Calculated properties

At the PET-OMat-S+D3(BJ) (machine-learned potential) level, CuNCO (P21/m) (-1.5% biaxial strain in the (001) plane) shows a volume of 13.2 Å³ per atom.

According to r2SCAN+rVV10, Zn2PbHgS3Se (Cm, monoclinic) has a volume of 25.4 Å³ per atom.

According to r2SCAN+D4, C22H14 (P-1) (at 2 GPa) has a volume of 8.2 Å³ per atom. Experiment gives C22H14 (P-1) at ambient pressure a volume of 9.68 Å³/atom (293 K, diffraction).

At the r2SCAN meta-GGA level, NbW2AgAl5 (C2) (-1% biaxial strain in the (100) plane) shows a volume of 15.8 Å³ per atom.

At the r2SCAN meta-GGA level, BiCdAsO5 (P-1, triclinic) (-1.5% (001) biaxial strain) shows a volume of 14.3 Å³ per atom.

At the HSEsol level, Ru3Ag2Co2 (Cm, monoclinic) (remark: doubtful: it relaxed to a cell whose proportions differ from the given one's by over 8%) shows a volume of 14.0 Å³ per atom.

According to DFT-LDA, Cu3Au-type Ir3V (at p = 2 GPa) has a volume of 13.4 Å³ per atom. Experimentally, Ir3V (Pm-3m) at ambient pressure has a volume of 13.85 Å³/atom (diffraction).

According to MACE-MPA-0 (machine-learned potential), CuPdPtRu (F-43m, cubic) has a volume of 14.7 Å³ per atom.

According to HSE06 hybrid DFT, NiGeF4 (C2/c) (at 3 GPa) has a volume of 12.4 Å³ per atom.

According to r2SCAN meta-GGA, PoCl2 (Fm-3m, cubic) has a volume of 28.9 Å³ per atom. Measurements on PoCl2 (Pmmm) find a volume of 23.77 Å³/atom (diffraction).

According to MACE-MPA-0 (machine-learned potential), PdPtFe6 (Fm-3m, cubic) has a volume of 13.0 Å³ per atom.

According to DFT (PBEsol), TaK2Br6 (Fm-3m, cubic) has a volume of 30.5 Å³ per atom.

According to r2SCAN meta-GGA, Sc5PdSn4 (P4/mmm) has a volume of 21.8 Å³ per atom.

At the PET-MAD-S 1.6 (machine-learned potential) level, HfNb6C2N5 (Imm2) (at 12 GPa) shows a volume of 10.7 Å³ per atom.

According to r2SCAN meta-GGA, Al4Ni3Ru2Ti (P4mm, tetragonal) has a volume of 12.7 Å³ per atom.

According to MACE-MPA-0 (machine-learned potential), SrPd2SnP (I4mm) (-2.4% biaxial strain in the (001) plane) has a volume of 20.9 Å³ per atom.

According to MACE-MPA-0 (machine-learned potential), Ir5Al6 (Immm) has a volume of 14.5 Å³ per atom.

According to r2SCAN+D3(BJ), ScSiTe3 (R-3) has a volume of 30.5 Å³ per atom.

According to HSE06 hybrid DFT, SnCu2BaGe (I4mm, tetragonal) (-1.2% (001) biaxial strain) has a volume of 21.9 Å³ per atom.

At the PET-MAD-S 1.6 (machine-learned potential) level, orthorhombic dichromium boride (under uniaxial strain of +4.5% in the [100] direction) shows a volume of 9.5 Å³ per atom. When unstrained Cr2B (I4/mcm) is measured, the volume is 9.67 Å³/atom (diffraction).

According to r2SCAN meta-GGA, BiAg3Rb2KSb (R3m, rhombohedral) has a volume of 33.9 Å³ per atom.

At the rVV10 level, C10H18 (P21/c) (at 0.5 GPa) shows a volume of 7.0 Å³ per atom. Experiment gives C10H18 (P21/c) at ambient pressure a volume of 7.68 Å³/atom (100 K, diffraction).

At the PET-MAD-S 1.6 (machine-learned potential) level, Cs4AsI (R-3m, rhombohedral) (ordering with P2/m symmetry, 50% of pairs unlike) shows a volume of 58.8 Å³ per atom.

At the MACE-MPA-0 (machine-learned potential) level, BiSnIn (Pnma, orthorhombic) shows a volume of 30.1 Å³ per atom.

At the r2SCAN meta-GGA level, AlIn2N2As (P3m1, trigonal) (+1% (0001) biaxial strain) shows a volume of 17.7 Å³ per atom.

According to r2SCAN+rVV10, C3H3BrN2O3 (P21/m, monoclinic) (at p = 4 GPa) has a volume of 9.7 Å³ per atom.

According to DFT (PBEsol), InScCu2O4 (R-3m, rhombohedral) has a volume of 13.1 Å³ per atom.

At the DFT (PBEsol) level, Co2Pd3Ni4 (C2/m) shows a volume of 11.9 Å³ per atom.

According to DFT (PBEsol), stannite SnCu2MgS4 has a volume of 20.2 Å³ per atom.

According to rVV10, C12H12N2O2 (P-1) (at 3 GPa) has a volume of 7.9 Å³ per atom.

According to r2SCAN meta-GGA, Pt5ScP (P4/mmm, tetragonal) has a volume of 15.5 Å³ per atom.

According to HSE06 hybrid DFT, SrS3 (P-421m) has a volume of 22.5 Å³ per atom.